Relaxed structures from a DFT study of interstitial Pt in Sc2O3 (Ia-3)

They can include metastable forms and reference structures, such as a clean host or a free molecule. Learned potentials proposed many of the starting structures, and made any amorphous part.

A periodic cell (O48PtSc32, charge -1, atomic moments summing to 0.7 μB), relaxed in r2SCAN with forces of up to 0.36 eV/Å left:
81
Lattice="0 0 -9.8336 0 9.8336 0 9.8336 0 0" pbc="T T T"
Sc 2.494 7.67 -9.791
O 1.267 6.229 -8.991
O 3.5 1.19 -8.945
O 6.413 3.62 -8.897
O 8.457 8.549 -8.904
O 3.783 3.635 -8.797
O 8.9 1.365 -8.558
O 0.902 3.448 -8.619
O 6.016 6.399 -8.585
O 6.234 0.89 -8.478
O 8.6 5.825 -8.452
O 4.008 8.453 -8.548
O 1.294 8.886 -8.443
Sc 9.807 7.413 -7.751
Sc 4.981 2.39 -7.718
Sc 2.81 0.004 -7.383
Sc 1.602 4.91 -7.392
Pt 3.929 4.923 -7.369
Sc 7.076 4.915 -7.382
Sc 7.742 9.832 -7.386
Sc 4.994 7.452 -7.059
Sc 9.809 2.415 -7.024
O 1.292 0.946 -6.325
O 8.604 4.005 -6.322
O 6.236 8.947 -6.288
O 4.009 1.385 -6.223
O 6.017 3.438 -6.184
O 0.917 6.378 -6.16
O 8.907 8.465 -6.212
O 3.826 6.22 -5.953
O 8.457 1.281 -5.865
O 6.432 6.21 -5.88
O 1.267 3.596 -5.782
O 3.494 8.653 -5.828
Sc 2.497 2.164 -4.974
Sc 0.021 0.018 -4.916
Sc 4.909 0.011 -4.914
Sc 7.412 2.784 -4.905
Sc 4.99 4.911 -4.882
Sc 9.809 4.933 -4.854
Sc 7.386 7.74 -4.92
Sc 2.456 7.102 -4.82
O 6.337 1.273 -3.982
O 3.55 3.652 -4.009
O 8.434 6.227 -3.952
O 1.377 8.584 -3.947
O 0.955 1.407 -3.653
O 8.914 3.538 -3.627
O 5.858 8.437 -3.634
O 3.63 0.957 -3.53
O 6.246 3.944 -3.494
O 1.281 5.896 -3.495
O 3.963 6.319 -3.521
O 8.554 8.913 -3.53
Sc 4.929 2.455 -2.837
Sc 9.826 7.399 -2.791
Sc 2.127 0.001 -2.469
Sc 7.024 -0.001 -2.467
Sc 2.824 4.915 -2.467
Sc 7.725 4.915 -2.468
Sc 9.825 2.434 -2.147
Sc 4.928 7.377 -2.098
O 8.555 0.919 -1.406
O 3.967 3.511 -1.405
O 1.279 3.936 -1.446
O 6.24 5.885 -1.438
O 3.627 8.876 -1.401
O 5.86 1.397 -1.301
O 8.913 6.295 -1.314
O 0.956 8.426 -1.283
O 1.371 1.246 -0.987
O 8.431 3.606 -0.986
O 6.338 8.558 -0.954
O 3.545 6.182 -0.923
Sc 2.454 2.729 -0.123
Sc 9.806 4.899 -0.084
Sc 7.383 2.094 -0.018
Sc 4.98 4.922 -0.046
Sc 7.414 7.042 -0.033
Sc 0.018 9.811 -0.017
Sc 4.911 9.822 -0.022

A periodic cell (O48PtSc32, charge -1, atomic moments summing to 0.9 μB), relaxed in r2SCAN with forces of up to 0.22 eV/Å left:
81
Lattice="0 0 -9.8336 0 9.8336 0 9.8336 0 0" pbc="T T T"
Sc 4.894 4.963 -9.808
Sc 9.803 4.988 -9.788
Sc 7.378 7.041 -9.781
O 3.617 1.421 -9.077
O 6.299 3.672 -8.892
O 8.425 8.57 -8.864
O 1.377 6.271 -8.836
O 8.83 1.441 -8.587
O 0.905 3.575 -8.552
O 1.239 9.002 -8.587
O 6.184 0.977 -8.458
O 5.824 6.35 -8.526
O 3.922 8.529 -8.472
O 3.596 4.01 -8.448
O 8.533 5.896 -8.393
Sc 2.705 0.233 -7.703
Sc 4.916 2.502 -7.745
Sc 0.092 7.52 -7.587
Sc 7.664 0.014 -7.401
Sc 2.056 4.917 -7.351
Sc 7.002 4.971 -7.365
Sc 9.724 2.557 -7.089
Sc 4.869 7.394 -6.965
O 1.207 1.177 -6.506
O 3.966 1.384 -6.282
O 8.472 4.023 -6.277
O 3.605 5.755 -6.301
O 6.167 8.926 -6.334
O 5.831 3.529 -6.207
O 0.851 6.212 -6.171
O 8.737 8.472 -6.175
O 8.332 1.355 -5.924
O 1.343 3.646 -5.829
O 6.276 6.208 -5.835
Pt 1.916 9.072 -5.649
O 3.891 8.191 -5.36
Sc 2.414 2.077 -4.964
Sc 4.908 0.005 -4.919
Sc 9.588 0.131 -4.881
Sc 7.318 2.835 -4.905
Sc 4.902 4.878 -4.906
Sc 9.779 4.883 -4.887
Sc 7.328 7.705 -4.888
Sc 2.463 6.771 -4.822
O 6.32 1.289 -3.959
O 3.495 3.59 -3.993
O 8.397 6.198 -3.936
O 0.905 1.392 -3.621
O 8.831 3.494 -3.605
O 1.606 8.296 -3.594
O 5.895 8.453 -3.568
O 3.629 0.963 -3.497
O 6.179 3.973 -3.502
O 1.234 5.71 -3.467
O 4.04 6.169 -3.526
O 8.562 8.871 -3.475
Sc 4.893 2.449 -2.802
Sc 0.004 7.338 -2.765
Sc 2.119 0.01 -2.418
Sc 7.012 0 -2.448
Sc 2.815 4.874 -2.431
Sc 7.691 4.926 -2.429
Sc 9.826 2.492 -2.093
Sc 4.897 7.377 -2.101
O 8.514 0.998 -1.433
O 1.267 4.01 -1.354
O 6.19 5.876 -1.362
O 5.848 1.394 -1.294
O 3.984 3.55 -1.289
O 8.863 6.319 -1.253
O 3.627 8.905 -1.348
O 0.867 8.445 -1.228
O 1.357 1.326 -0.909
O 8.433 3.666 -0.915
O 3.492 6.22 -0.904
O 6.316 8.554 -0.907
Sc 4.948 0.002 -0.009
Sc 9.751 0.018 -0.049
Sc 7.348 2.154 -0.018
Sc 2.43 2.884 -0.025
Sc 2.418 7.747 0

A periodic cell (O48PtSc32, charge -2), relaxed in r2SCAN with forces of up to 0.13 eV/Å left:
81
Lattice="0 0 -9.8336 0 9.8336 0 9.8336 0 0" pbc="T T T"
Sc 9.826 9.81 -9.799
O 3.503 1.26 -8.969
O 6.292 3.571 -8.907
O 1.373 6.181 -8.928
O 8.441 8.496 -8.899
O 8.9 1.393 -8.582
O 0.941 3.511 -8.599
O 5.83 6.24 -8.59
O 3.958 8.424 -8.635
O 6.175 0.9 -8.516
O 3.618 3.929 -8.482
O 8.534 5.829 -8.463
O 1.277 8.841 -8.445
Sc 4.905 2.387 -7.681
Sc 9.807 7.376 -7.726
Sc 2.742 0.018 -7.416
Sc 2.116 4.893 -7.432
Sc 7.003 4.875 -7.391
Sc 7.713 9.795 -7.434
Sc 0.004 2.46 -7.087
Sc 4.878 7.317 -7.129
O 6.203 8.689 -6.535
O 1.197 0.947 -6.308
O 3.78 1.387 -6.261
O 5.816 3.564 -6.254
O 8.568 4.026 -6.324
O 3.612 5.786 -6.33
O 0.954 6.329 -6.263
O 8.896 8.498 -6.196
O 8.427 1.376 -6.071
O 3.384 8.433 -6.03
O 1.392 3.655 -5.915
O 6.297 6.166 -5.886
Pt 6.296 0.821 -5.077
Sc 2.41 2.14 -4.96
Sc 4.933 4.907 -4.957
Sc 0.005 4.996 -4.978
Sc 2.41 6.975 -4.953
Sc 7.332 7.749 -4.975
Sc 9.599 0.205 -4.772
Sc 7.58 2.914 -4.805
Sc 4.381 9.452 -4.593
O 3.529 3.639 -4.02
O 8.422 6.228 -4.049
O 1.45 8.562 -3.963
O 3.953 6.314 -3.651
O 1.042 1.42 -3.622
O 9.087 3.798 -3.579
O 1.302 5.86 -3.567
O 5.809 8.293 -3.602
O 8.346 1.469 -3.523
O 6.258 3.955 -3.531
O 8.565 8.723 -3.479
O 3.551 0.989 -3.413
Sc 4.913 2.455 -2.898
Sc 0.032 7.354 -2.83
Sc 7.135 0.047 -2.589
Sc 2.788 4.882 -2.488
Sc 7.764 4.967 -2.484
Sc 2.033 0.003 -2.416
Sc 9.653 2.333 -2.215
Sc 4.932 7.304 -2.065
O 3.61 8.847 -1.469
O 5.865 1.372 -1.429
O 1.293 3.99 -1.41
O 6.21 5.801 -1.39
O 3.981 3.482 -1.347
O 8.9 6.3 -1.306
O 0.93 8.407 -1.277
O 8.486 0.769 -1.2
O 8.4 3.585 -0.973
O 1.315 1.279 -0.937
O 3.513 6.145 -0.942
O 6.286 8.494 -0.925
Sc 2.429 2.788 -0.069
Sc 4.91 9.812 -0.085
Sc 7.359 2.055 -0.025
Sc 4.924 4.829 -0.024
Sc 9.825 4.87 -0.049
Sc 7.365 7.002 -0.011
Sc 2.447 7.684 -0.026

A periodic cell (O48PtSc32, charge +2), relaxed in r2SCAN with forces of up to 0.14 eV/Å left:
81
Lattice="0 0 -9.8336 0 9.8336 0 9.8336 0 0" pbc="T T T"
Sc 2.433 2.787 -9.832
O 6.264 3.541 -8.962
O 3.535 1.264 -8.914
O 1.397 6.22 -8.875
O 8.389 8.507 -8.754
O 5.627 6.132 -8.659
O 3.963 8.434 -8.57
O 8.929 1.412 -8.544
O 0.914 3.553 -8.547
O 3.6 3.926 -8.466
O 1.315 8.932 -8.468
O 6.235 0.912 -8.424
O 8.446 5.946 -8.394
Sc 4.889 2.411 -7.752
Sc 0.19 7.454 -7.651
Sc 2.817 0.017 -7.378
Sc 6.95 4.71 -7.45
Sc 2.117 4.889 -7.385
Pt 7.385 7.369 -7.382
Sc 7.818 0.194 -7.315
Sc 4.744 7.284 -7.111
Sc 0.045 2.496 -7.011
O 6.324 8.791 -6.369
O 1.334 0.979 -6.299
O 8.531 3.993 -6.34
O 3.621 5.805 -6.296
O 4.021 1.353 -6.217
O 5.84 3.492 -6.219
O 0.973 6.305 -6.192
O 9.142 8.607 -6.103
O 6.38 6.231 -6.009
O 1.401 3.641 -5.851
O 3.54 8.521 -5.888
O 8.505 1.363 -5.802
Sc 2.501 2.119 -4.934
Sc 7.385 2.825 -4.906
Sc 0.003 4.92 -4.93
Sc 4.914 4.89 -4.913
Sc 2.461 7.032 -4.893
Sc 4.919 9.813 -4.917
Sc 0.083 0.083 -4.839
Sc 7.5 7.787 -4.763
O 6.333 1.264 -4.013
O 3.573 3.627 -4.026
O 8.452 6.214 -3.97
O 1.455 8.564 -3.921
O 3.992 6.293 -3.662
O 3.675 0.902 -3.559
O 1.036 1.472 -3.582
O 8.908 3.529 -3.632
O 5.892 8.433 -3.641
O 6.217 3.97 -3.542
O 1.289 5.853 -3.53
O 8.596 8.915 -3.452
Sc 4.933 2.431 -2.834
Sc 0.052 7.377 -2.779
Sc 7.027 0.018 -2.452
Sc 2.787 4.878 -2.494
Sc 7.744 4.886 -2.477
Sc 2.146 0.026 -2.439
Sc 4.884 7.361 -2.151
Sc 0.005 2.473 -2.098
O 6.174 5.823 -1.478
O 8.553 0.936 -1.389
O 1.26 4.004 -1.371
O 3.645 8.885 -1.402
O 5.862 1.375 -1.299
O 3.901 3.435 -1.349
O 8.877 6.306 -1.289
O 0.945 8.445 -1.268
O 3.481 6.173 -1.01
O 6.317 8.523 -0.96
O 1.363 1.277 -0.904
O 8.438 3.639 -0.917
Sc 7.27 6.95 -0.165
Sc 4.854 4.824 -0.089
Sc 0.022 0.014 -0.018
Sc 7.384 2.079 -0.024
Sc 0.018 4.927 -0.014
Sc 2.476 7.706 -0.038
Sc 4.932 9.817 -0.001

A periodic cell (O96PtSc64, charge +4), relaxed in r2SCAN:
161
Lattice="-9.8336 -9.8336 0 -9.8336 0 -9.8336 0 -9.8336 -9.8336" pbc="T T T"
O -11.334 -11.148 -18.588
O -13.672 -13.251 -18.351
O -16.031 -15.657 -18.289
Sc -12.638 -15.009 -17.218
Pt -12.294 -12.291 -17.209
Sc -11.948 -9.574 -17.2
Sc -15.011 -12.3 -16.863
Sc -9.797 -7.341 -16.839
O -13.437 -10.914 -16.249
O -16.051 -13.847 -16.121
O -10.916 -11.331 -16.066
O -8.556 -8.925 -16.129
O -15.698 -18.269 -16.044
O -13.814 -16.17 -16.034
O -13.253 -13.435 -15.83
O -18.265 -16.048 -15.682
O -11.204 -8.533 -15.653
Sc -7.366 -7.735 -14.754
Sc -12.276 -16.888 -14.717
Sc -14.791 -14.812 -14.712
Sc -17.244 -12.661 -14.712
Sc -9.797 -9.794 -14.688
Sc -12.302 -11.947 -14.491
O -13.362 -18.375 -13.808
O -16.137 -16.038 -13.822
O -11.242 -13.472 -13.785
O -8.448 -11.118 -13.814
O -13.373 -8.555 -13.843
O -10.769 -16.141 -13.465
O -15.659 -13.372 -13.472
O -13.85 -11.204 -13.451
O -8.907 -8.448 -13.463
O -10.767 -6.319 -13.452
O -13.467 -15.686 -13.365
O -8.55 -13.816 -13.358
O -6.212 -8.888 -13.359
O -18.371 -13.819 -13.347
O -11.118 -10.77 -13.33
Sc -14.758 -17.222 -12.633
Sc -9.801 -12.309 -12.611
Sc -11.95 -14.764 -12.261
Sc -16.849 -14.746 -12.282
Sc -12.662 -9.796 -12.258
Sc -7.716 -9.826 -12.279
Sc -2.802 -9.819 -12.322
Sc -11.924 -4.955 -12.325
Sc -9.827 -17.196 -11.951
Sc -4.952 -12.274 -11.971
Sc -14.759 -12.297 -11.919
Sc -9.838 -7.385 -11.932
O -11.119 -18.731 -11.219
O -8.54 -15.696 -11.224
O -13.464 -13.807 -11.23
O -16.048 -10.766 -11.236
O -6.202 -10.768 -11.224
O -11.128 -8.886 -11.231
O -8.546 -5.846 -11.219
O -10.769 -13.362 -11.116
O -18.761 -11.212 -11.112
O -8.892 -11.222 -11.125
O -13.818 -8.431 -11.131
O -3.983 -8.443 -11.119
O -5.862 -6.308 -11.127
O -10.737 -3.546 -11.132
O -11.223 -16.041 -10.776
O -16.149 -13.456 -10.781
O -6.304 -13.466 -10.769
O -13.362 -11.113 -10.778
O -3.51 -11.111 -10.799
O -8.443 -8.54 -10.779
O -11.213 -6.196 -10.741
Sc -12.285 -2.803 -10.092
Sc -17.177 -11.923 -9.871
Sc -2.477 -7.695 -9.867
Sc -9.772 -4.955 -9.873
Sc -7.386 -16.849 -9.83
Sc -14.744 -14.745 -9.83
Sc -9.838 -14.742 -9.828
Sc -12.29 -12.634 -9.825
Sc -7.407 -11.949 -9.847
Sc -14.752 -9.834 -9.833
Sc -9.84 -9.837 -9.825
Sc -4.932 -9.819 -9.848
Sc -12.288 -7.748 -9.841
Sc -7.363 -7.035 -9.841
O -8.439 -13.463 -8.889
O -11.23 -11.116 -8.893
O -16.155 -8.536 -8.901
O -6.309 -8.549 -8.898
O -13.381 -6.216 -8.931
O -3.531 -6.2 -8.899
O -8.415 -3.634 -8.897
O -13.814 -13.355 -8.55
O -15.697 -11.221 -8.553
O -5.883 -11.241 -8.556
O -8.888 -16.148 -8.54
O -10.779 -8.436 -8.546
O -0.938 -8.413 -8.55
O -8.9 -6.304 -8.55
O -8.536 -0.903 -8.463
O -11.119 -13.81 -8.439
O -8.552 -10.768 -8.447
O -13.473 -8.889 -8.444
O -3.641 -8.868 -8.425
O -6.21 -5.859 -8.444
O -11.151 -3.836 -8.335
Sc -9.844 -12.288 -7.717
Sc -14.79 -7.408 -7.744
Sc -4.933 -7.345 -7.718
Sc -9.576 -2.45 -7.72
Sc -7.75 -14.758 -7.381
Sc -16.837 -9.825 -7.369
Sc -11.951 -9.841 -7.371
Sc -7.057 -9.8 -7.392
Sc -7.697 -4.951 -7.358
Sc -2.803 -4.908 -7.379
Sc -9.82 -7.405 -7.032
Sc -4.91 -2.461 -7.032
O -13.468 -10.773 -6.311
O -8.543 -8.891 -6.305
O -11.112 -5.881 -6.325
O -1.281 -5.86 -6.306
O -6.202 -3.981 -6.303
O -8.891 -13.362 -6.196
O -10.774 -11.228 -6.199
O -5.852 -8.447 -6.2
O -3.974 -6.313 -6.204
O -8.87 -3.509 -6.194
O -6.338 -11.117 -5.853
O -11.221 -8.55 -5.851
O -8.443 -6.202 -5.851
O -3.523 -3.633 -5.856
O -6.315 -1.287 -5.86
Sc -12.297 -11.949 -4.925
Sc -9.843 -9.839 -4.92
Sc -4.981 -9.796 -4.877
Sc -7.389 -7.716 -4.909
Sc -2.465 -7.002 -4.909
Sc -9.82 -4.931 -4.902
Sc -4.913 -4.913 -4.924
Sc -0.001 -4.916 -4.916
Sc -7.346 -2.801 -4.902
Sc -4.915 -0.007 -4.922
O -8.437 -11.128 -3.969
O -6.309 -6.211 -3.971
O -1.39 -3.637 -3.972
O -8.89 -8.443 -3.623
O -5.861 -3.528 -3.624
O -3.985 -1.387 -3.634
O -11.122 -10.777 -3.519
O -6.206 -8.906 -3.53
O -3.624 -5.865 -3.519
Sc -9.827 -12.287 -2.831
Sc -4.914 -7.366 -2.818
Sc -7.736 -9.838 -2.468
Sc -7.035 -4.924 -2.471
O -3.635 -3.981 -1.42
O -5.845 -6.303 -1.287
O -8.448 -8.546 -0.928
Sc -4.956 -4.956 -0.062
Sc -9.795 -9.771 -0.038

A periodic cell (O96PtSc64), relaxed in r2SCAN with forces of up to 0.17 eV/Å left:
161
Lattice="-9.8336 -9.8336 0 -9.8336 0 -9.8336 0 -9.8336 -9.8336" pbc="T T T"
O -11.239 -11.12 -18.718
O -13.811 -13.354 -18.378
O -16.039 -15.68 -18.266
Sc -12.64 -14.755 -17.217
Sc -11.942 -9.848 -17.185
Sc -14.748 -12.297 -16.856
Sc -9.846 -7.361 -16.839
O -16.036 -13.815 -16.152
O -13.464 -10.775 -16.129
O -8.573 -8.881 -16.13
O -15.696 -18.257 -16.033
O -13.793 -16.151 -16.042
O -10.779 -11.233 -16.022
O -18.291 -16.034 -15.683
O -13.349 -13.469 -15.695
O -11.242 -8.54 -15.677
Sc -12.269 -16.862 -14.77
Sc -14.738 -14.752 -14.755
Sc -17.205 -12.647 -14.758
Sc -7.404 -7.732 -14.758
Sc -12.303 -11.951 -14.739
Sc -14.761 -9.848 -14.734
Sc -9.85 -9.833 -14.738
Sc -4.92 -9.827 -14.741
O -16.135 -16.058 -13.886
O -11.194 -13.467 -13.854
O -13.344 -18.391 -13.824
O -8.457 -11.126 -13.81
O -13.372 -8.55 -13.811
O -10.737 -16.155 -13.496
O -15.691 -13.38 -13.483
O -13.833 -11.241 -13.453
O -8.909 -8.445 -13.456
O -10.78 -6.306 -13.456
O -13.449 -15.721 -13.356
O -18.401 -13.815 -13.386
O -8.543 -13.823 -13.361
O -11.134 -10.78 -13.35
O -6.225 -8.915 -13.375
Sc -14.764 -17.261 -12.743
Sc -9.828 -12.295 -12.655
Sc -16.938 -14.799 -12.365
Sc -11.876 -14.757 -12.354
Sc -12.649 -9.832 -12.293
Sc -7.739 -9.841 -12.288
Sc -2.807 -9.819 -12.284
Sc -11.943 -4.911 -12.281
Sc -9.824 -17.21 -11.948
Sc -14.79 -12.306 -11.939
Sc -4.918 -12.283 -11.928
Sc -9.858 -7.386 -11.941
O -13.413 -13.888 -11.319
O -5.986 -6.443 -11.257
O -11.111 -18.735 -11.219
O -8.552 -15.694 -11.228
O -6.205 -10.76 -11.226
O -16.053 -10.736 -11.204
O -11.132 -8.901 -11.222
O -8.59 -5.88 -11.244
O -10.743 -13.371 -11.143
O -18.778 -11.186 -11.134
O -8.893 -11.237 -11.124
O -13.814 -8.436 -11.111
O -3.973 -8.344 -11.104
O -10.771 -3.514 -11.12
O -16.455 -13.416 -10.95
O -11.248 -16.052 -10.79
O -6.31 -13.457 -10.762
O -13.325 -11.107 -10.802
O -3.52 -11.091 -10.767
O -8.458 -8.566 -10.774
O -11.245 -6.204 -10.767
Sc -14.42 -15.362 -10.193
Sc -12.252 -12.613 -9.872
Sc -7.375 -16.851 -9.828
Sc -9.838 -14.759 -9.829
Sc -4.918 -14.745 -9.828
Sc -7.372 -11.94 -9.829
Sc -17.316 -11.848 -9.825
Sc -14.745 -9.831 -9.819
Sc -9.833 -9.84 -9.834
Sc -4.924 -9.818 -9.83
Sc -0.008 -9.827 -9.822
Sc -2.384 -7.783 -9.804
Sc -12.292 -7.731 -9.827
Sc -7.405 -7.06 -9.831
Sc -9.834 -4.912 -9.842
Sc -12.294 -2.8 -9.833
Pt -15.166 -13.245 -9.384
O -8.432 -13.469 -8.902
O -11.205 -11.125 -8.908
O -6.317 -8.582 -8.892
O -16.144 -8.517 -8.891
O -13.361 -6.205 -8.898
O -8.49 -3.6 -8.899
O -3.374 -6.248 -8.786
O -8.88 -6.294 -8.557
O -8.9 -16.153 -8.538
O -5.842 -11.234 -8.547
O -0.915 -8.458 -8.518
O -10.76 -8.443 -8.544
O -6.144 -5.999 -8.495
O -11.087 -13.839 -8.443
O -15.691 -11.088 -8.438
O -8.541 -10.782 -8.437
O -13.452 -8.895 -8.428
O -3.615 -8.919 -8.437
O -11.136 -3.976 -8.445
O -8.576 -0.908 -8.414
O -13.512 -13.049 -8.282
Sc -9.831 -12.306 -7.732
Sc -14.746 -7.371 -7.727
Sc -4.9 -7.41 -7.671
Sc -9.852 -2.469 -7.714
Sc -7.632 -4.894 -7.453
Sc -7.73 -14.751 -7.375
Sc -16.87 -9.789 -7.351
Sc -11.934 -9.844 -7.373
Sc -7.022 -9.848 -7.377
Sc -2.787 -4.878 -7.299
Sc -9.811 -7.37 -7.038
Sc -4.933 -2.4 -6.863
O -8.539 -8.898 -6.313
O -11.103 -5.859 -6.329
O -1.299 -5.843 -6.285
O -6.195 -3.988 -6.262
O -8.895 -13.357 -6.21
O -10.77 -11.236 -6.202
O -13.445 -10.732 -6.249
O -5.853 -8.454 -6.19
O -3.983 -6.299 -6.17
O -8.865 -3.527 -6.229
O -6.314 -11.13 -5.856
O -11.213 -8.547 -5.865
O -8.392 -6.196 -5.903
O -6.339 -1.261 -5.789
O -3.537 -3.624 -5.728
Sc -9.789 -4.923 -4.963
Sc -12.287 -11.919 -4.879
Sc -9.828 -9.832 -4.924
Sc -7.374 -7.719 -4.921
Sc -2.471 -7.026 -4.891
Sc -4.925 -4.927 -4.87
Sc -0.016 -4.909 -4.916
Sc -7.389 -2.822 -4.899
O -8.437 -11.124 -3.978
O -6.325 -6.211 -3.952
O -1.39 -3.617 -3.964
O -8.895 -8.437 -3.635
O -5.865 -3.517 -3.601
O -3.984 -1.377 -3.602
O -11.12 -10.752 -3.51
O -6.213 -8.898 -3.521
O -3.633 -5.872 -3.485
Sc -9.836 -12.287 -2.813
Sc -4.928 -7.385 -2.792
Sc -7.734 -9.82 -2.463
Sc -7.028 -4.915 -2.442
O -3.629 -3.965 -1.389
O -5.856 -6.305 -1.276
O -8.442 -8.537 -0.935

A periodic cell (O96PtSc64, charge -2), relaxed in r2SCAN:
161
Lattice="-9.8336 -9.8336 0 -9.8336 0 -9.8336 0 -9.8336 -9.8336" pbc="T T T"
O -11.222 -11.146 -18.729
O -13.818 -13.359 -18.437
O -16.024 -15.689 -18.273
Sc -12.626 -14.773 -17.238
Sc -11.927 -9.886 -17.161
Sc -14.747 -12.299 -16.89
Sc -9.828 -7.376 -16.851
O -13.786 -16.127 -16.065
O -16.011 -13.789 -16.134
O -13.469 -10.785 -16.094
O -8.535 -8.879 -16.129
O -15.681 -18.258 -16.023
O -10.735 -11.211 -16.046
O -13.306 -13.445 -15.87
O -18.267 -16.028 -15.667
O -11.23 -8.536 -15.668
Sc -12.294 -16.902 -14.798
Sc -17.238 -12.627 -14.78
Sc -9.853 -9.838 -14.752
Sc -4.913 -9.803 -14.716
Sc -7.345 -7.687 -14.724
Sc -14.603 -14.575 -14.614
Sc -12.416 -12.004 -14.629
O -10.943 -13.347 -14.066
O -13.335 -18.421 -13.804
O -16.105 -15.996 -13.779
O -8.419 -11.102 -13.823
O -13.361 -8.481 -13.812
O -10.744 -16.12 -13.487
O -13.425 -15.85 -13.462
O -15.886 -13.315 -13.466
O -8.886 -8.424 -13.457
O -10.778 -6.306 -13.456
O -18.452 -13.824 -13.357
O -8.473 -13.821 -13.367
O -13.966 -10.971 -13.411
O -13.371 -13.315 -13.338
O -11.158 -10.766 -13.341
O -6.19 -8.856 -13.327
Sc -11.975 -14.558 -12.683
Sc -9.791 -12.282 -12.688
Sc -14.722 -17.141 -12.566
Sc -16.916 -14.762 -12.313
Sc -12.676 -9.816 -12.298
Sc -7.715 -9.818 -12.3
Sc -2.816 -9.844 -12.289
Sc -11.94 -4.916 -12.289
Sc -14.665 -12.379 -12.08
Sc -9.839 -17.199 -11.926
Sc -4.909 -12.302 -11.941
Sc -9.854 -7.378 -11.943
O -11.117 -18.792 -11.224
O -8.515 -15.682 -11.23
O -10.74 -13.342 -11.202
O -6.203 -10.786 -11.249
O -16.053 -10.726 -11.212
O -11.133 -8.893 -11.223
O -8.599 -5.867 -11.231
O -18.741 -11.224 -11.128
O -8.88 -11.216 -11.135
O -13.823 -8.46 -11.113
O -3.985 -8.472 -11.098
O -5.999 -6.309 -11.057
O -10.771 -3.523 -11.126
O -6.303 -13.467 -10.776
O -16.194 -13.386 -10.849
O -13.358 -11.222 -10.793
O -3.521 -11.143 -10.777
O -8.46 -8.561 -10.774
O -11.247 -6.207 -10.766
O -11.036 -16.223 -10.564
Pt -13.039 -15.005 -10.576
Sc -9.832 -14.749 -9.854
Sc -17.221 -11.884 -9.855
Sc -9.846 -9.853 -9.854
Sc -7.373 -16.861 -9.824
Sc -12.26 -12.668 -9.806
Sc -7.38 -11.95 -9.85
Sc -14.756 -9.877 -9.844
Sc -4.922 -9.863 -9.837
Sc -2.434 -7.84 -9.779
Sc -12.3 -7.742 -9.835
Sc -7.416 -7.082 -9.814
Sc -14.744 -4.923 -9.841
Sc -9.832 -4.917 -9.839
Sc -12.287 -2.816 -9.837
Sc -9.831 -0.012 -9.826
Sc -5.322 -4.722 -9.624
O -8.411 -13.463 -8.887
O -11.215 -11.125 -8.891
O -16.139 -8.553 -8.886
O -6.311 -8.586 -8.906
O -13.364 -6.223 -8.925
O -8.388 -3.646 -8.917
O -5.875 -11.253 -8.564
O -10.77 -8.454 -8.556
O -3.392 -6.401 -8.634
O -8.865 -16.143 -8.522
O -13.857 -13.318 -8.464
O -15.697 -11.232 -8.528
O -8.547 -10.768 -8.459
O -0.909 -8.512 -8.496
O -8.93 -6.311 -8.55
O -11.1 -3.98 -8.45
O -11.081 -13.784 -8.39
O -3.64 -9.023 -8.422
O -13.457 -8.91 -8.438
O -8.54 -0.939 -8.431
O -6.257 -5.977 -8.317
Sc -9.812 -12.293 -7.719
Sc -14.737 -7.365 -7.715
Sc -4.896 -7.432 -7.695
Sc -9.832 -2.457 -7.707
Sc -7.695 -14.75 -7.359
Sc -11.937 -9.85 -7.383
Sc -16.856 -9.818 -7.358
Sc -7.036 -9.848 -7.386
Sc -7.747 -4.931 -7.355
Sc -2.799 -4.918 -7.359
Sc -9.833 -7.401 -7.04
Sc -4.91 -2.427 -6.972
O -13.455 -10.749 -6.287
O -8.554 -8.919 -6.313
O -11.091 -5.884 -6.338
O -1.287 -5.852 -6.3
O -6.197 -3.973 -6.32
O -8.903 -13.371 -6.214
O -10.769 -11.243 -6.202
O -5.898 -8.428 -6.212
O -8.84 -3.529 -6.229
O -4.007 -6.314 -6.143
O -6.325 -11.108 -5.88
O -11.22 -8.579 -5.88
O -8.408 -6.239 -5.888
O -3.524 -3.621 -5.821
O -6.31 -1.263 -5.833
Sc -12.296 -11.935 -4.909
Sc -9.836 -9.84 -4.912
Sc -4.933 -9.782 -4.943
Sc -7.384 -7.735 -4.91
Sc -2.465 -7.006 -4.907
Sc -9.749 -4.948 -4.949
Sc -4.913 -4.919 -4.911
Sc -0.013 -4.913 -4.919
Sc -7.352 -2.805 -4.917
O -8.455 -11.12 -3.978
O -6.316 -6.202 -3.977
O -1.416 -3.626 -3.978
O -8.911 -8.446 -3.635
O -5.835 -3.516 -3.631
O -3.988 -1.403 -3.625
O -11.13 -10.777 -3.529
O -6.229 -8.857 -3.525
O -3.635 -5.835 -3.498
Sc -9.846 -12.294 -2.813
Sc -4.922 -7.37 -2.807
Sc -7.72 -9.831 -2.459
Sc -7.003 -4.919 -2.456
O -3.625 -3.986 -1.407
O -5.846 -6.322 -1.282
O -8.439 -8.544 -0.934
